Crystal	Space group	Case	measured	Theory	Remark	Result
rhombohedral Cu₄P₁₀Sn	R3m	-	-	LDA	-	cell volume per atom 17.1 Å³/atom
rocksalt ClLi	Fm3̄m	under uniaxial strain of +2% in the [111] direction	-	BLYP	-	strain energy per atom 1.085 meV/atom; uniaxial normal stress (compression negative) 1.127 GPa
Cu2PbO2	C2/c	-1.5% biaxial strain in the (010) plane	unstrained Cu2PbO2 (C2/c): volume 15.08 Å³/atom (diffraction)	LDA	-	cell volume per atom 13.9 Å³/atom
SrCaZr2O6	P4/mmm	-	-	r2SCAN	-	formation energy from the elements -3.53 eV per atom
tetragonal ordered Ba₀.₅Ca₀.₅HfO₃	P4/mmm	-	-	PBE	-	theoretical band gap Eg 3.63 eV
tetragonal CaF₄Mn	I4/mcm	(001) in-plane biaxial strain of +1.2%	-	SevenNet-l3i5 (machine-learned potential)	-	cell volume per atom 13.6 Å³/atom
rhombohedral Ag₃Co₃Sn₂	R3m	spin-unpolarized	-	WC	-	N(E) within ~0.2 eV of EF 1.291 states/eV per atom
As₂O₃	-	freestanding sheet	-	PBEsol+D3(BJ)	doubtful: it includes the strain energy of another functional's geometry	formation energy from the elements -1.06 eV per atom
monoclinic ordered Hf₀.₂₅Ti₀.₇₅O₂	Cm	(001) in-plane biaxial strain of +1.2%	-	GFN1-xTB (tight binding)	-	cell volume per atom 11.4 Å³/atom
K4CdP2	R-3m	-	-	r2SCAN	-	cell volume per atom 36.1 Å³/atom
rhombohedral BaH₆Pb	R3̄m	4 GPa	-	PBEsol	-	a 6.960 Å; lattice parameter c 6.784 Å; calculated density 6.137 g/cc; average nearest-neighbor distance 2.011 Å; minimum first-shell coordination distance d_min of Ba 2.533 Å; largest Ba–ligand distance in the first coordination shell 2.616 Å
monoclinic Mg₅O₇Sn₂	C2/m	-	-	PBE	doubtful	directionally averaged hole effective mass (harmonic mean) 1.316 m₀